Simulation summary

With DFT (PBE), we obtain for a (0001)-oriented hcp gold surface (P6_3/mmc) (film thickness 21.9 Å) a work function of 5.19 eV. Experimentally, Au (Fm-3m) has a work function of 4.9 eV (value at 0 K).
With DFT (r2SCAN), we obtain for a (100)-oriented TaVN surface (P4/nmm) (film thickness 4.6 Å) (remark: doubtful: it includes the strain energy of another functional's geometry) a surface energy of 3.16 J/m2.
With DFT (r2SCAN), we obtain for Sn_Cd^{×} in CdB4Sn (Pmmm) (supercell size: 24 atoms, reference: pure elements) a formation energy of 0.55 eV.
With DFT (PBE), we obtain for a (11-20)-oriented 3R-CuYO2 surface (film thickness 3.5 Å) a surface energy of 0.75 J/m2.
Calculations on V_B^{×} in cristobalite-type boron arsenate (cell size N_atoms = 30) with DFT (PBE) yield a mean outward shift of the defect site's first shell of neighbours of -0.073 Å and a largest shift of a host atom of 0.732 Å.
With DFT (PBE), we obtain for the (110) surface plane of Cd2V2O7 (cadmium pyrovanadate) (C2/m) (film thickness 16.3 Å) a calculated band gap of 2.55 eV.
With MACE-MPA-0 (machine-learned potential), we obtain for LiInS2 (lithium indium sulfide) (R3m) (remark: without LO-TO splitting) a highest zone-center phonon frequency of 390 cm-1. Experiment gives LiInS2 (Pna21) a highest zone-centre phonon of 400.4 cm⁻¹ (single crystal, polarized infrared reflectivity fit).
With DFT (PBEsol), we obtain for Bi substituting for Zn (site 1 of 3) in MgZnO2 (Pmm2) (16.7% Bi) a lattice constant a of 3.076 Å, a lattice constant b of 4.319 Å, a lattice constant c of 9.411 Å, a mean distance from the doped site to its 6 nearest neighbours of 2.370 Å and a change in volume per atom of 9.086 %.